| Compound | Space group | Theory | Average volume per atom [A^3/atom] | experiment |
|---|---|---|---|---|
| aluminum(I) iodide | #12 | LDA | 30 | - |
| cadmium(II) sulfide | #186 | PBEsol | 25 | CdS (F-43m): volume 24.81 Å³/atom (diffraction) |